* pyrite-type ruthenium disulfide: GGA-PBEsol C44 104.3 GPa, isotropic Poisson ratio (VRH) 0.226, longitudinal wave velocity of the polycrystalline aggregate 7.693 km/s, transverse acoustic velocity v_T in polycrystalline form 4.579 km/s, Θ_D (elastic) 619.2 K
* Li4Cl3F [Pm-3m]: GGA-PBEsol bulk modulus B 39 GPa
* F1 Sb1 Sr1 Zn1 [P4/nmm, No. 129], using the SrZnAsF cell parameters: GGA-PBEsol calculated VBM–CBM gap 0.00 eV
* zincblende cadmium telluride [F-43m, No. 216], -3% strain along [111], no Poisson relaxation: GGA-PBEsol orientationally averaged effective hole mass (harmonic average) 0.158 m₀, E_strained − E_unstrained 7.245 meV per atom, tension-positive uniaxial stress -2.097 GPa; vs expt.: unstrained CdTe (F-43m): hole mass 0.63 m_e
* α-gallium nitride, -2.25% biaxial strain parallel to (0001): GGA-PBEsol C33 432.9 GPa, C44 86.80 GPa, E_strained − E_unstrained 17.54 meV per atom, isotropic Poisson ratio (VRH) 0.288, longitudinal wave velocity of the polycrystalline aggregate 7.567 km/s, transverse acoustic velocity v_T in polycrystalline form 4.130 km/s; vs expt.: unstrained GaN (P63mc): Poisson's ratio 0.183 (298 K), longitudinal speed of sound 7.8 km/s (from the single-crystal elastic constants), transverse speed of sound 4.444 km/s (single crystal, average of measured single-crystal elastic constants); unstrained GaN (wurtzite, P63mc): C33 398 GPa, C44 105 GPa (single crystal, bulk)
* ordered AlP0.75As0.25 [P-4m2, No. 115]: GGA-PBEsol C13 63.22 GPa, C33 122.2 GPa, C44 57.37 GPa, isotropic Poisson ratio (VRH) 0.274, estimated Vickers hardness (empirical correlation) 6.667 GPa, longitudinal wave velocity of the polycrystalline aggregate 7.227 km/s
* TiP-type ZrAs [P63/mmc], -1% biaxial strain in the (0001) plane: DFT-LDA volume 19.5 Å³ per atom; vs expt.: unstrained ZrAs (P63/mmc): volume 20.16 Å³/atom (diffraction)
* rhenium monosilicide (ReSi) [P2_13, No. 198]: DFT-LDA average DOS within approximately ±0.2 eV of the Fermi level 0.637 states/eV per atom